First-principles data

Q: What does PBEsol give for Au (I4/mmm)?
A: The elastic constant C44 is 43.85 GPa.

Q: What does PW91 give for sodalite-type Cd<sub>4</sub>Al<sub>6</sub>O<sub>12</sub>S (remark: doubtful)?
A: The hole mass (harmonic mean over directions) is 5.374 m_e.

Task: estimate the PBE result for InAl<sub>2</sub>Sb<sub>3</sub> (P3m1) (+1.5% uniaxial strain along [1-100], other dimensions held).
Answer: calculated band gap 0.32 eV

Q: What does MACE-MPA-0 (machine-learned potential) give for Sr<sub>2</sub>HfTiO<sub>6</sub> (Amm2)?
A: The bulk modulus is 134 GPa.

In experiments on BaSi2 (orthorhombic, Pnma), the highest zone-centre phonon is 486 cm⁻¹ (film, Raman microscopy).
Q: What does PBE give for EuGe2-type barium disilicide (+3% shear strain between [11-20] and [0001]) (remark: without LO-TO splitting)?
A: The top optical phonon is 395 cm-1.

Q: What does SevenNet-0 (machine-learned potential) give for Al<sub>2</sub>InGaO<sub>6</sub> (P-6m2)?
A: The elastic constant C11 is 234.2 GPa, the elastic constant C12 is 251.6 GPa, the elastic constant C13 is 91.76 GPa, the elastic constant C33 is 259.7 GPa and the elastic constant C44 is 67.53 GPa.

Task: estimate the PBEsol result for BaTaO<sub>3</sub> (Pm-3m) (+1% biaxial strain in the (111) plane).
Answer: density of states within about 0.2 eV of the Fermi level 0.232 states/eV per atom, energy relative to the unstrained cell 2.286 meV/atom and mean in-plane stress, positive in tension 2.956 GPa

Task: estimate the PBEsol result for Cd<sub>2</sub>OS (P3m1) (+1.2% biaxial strain in the (0001) plane).
Answer: strain normal to the (0001) plane -1.232 %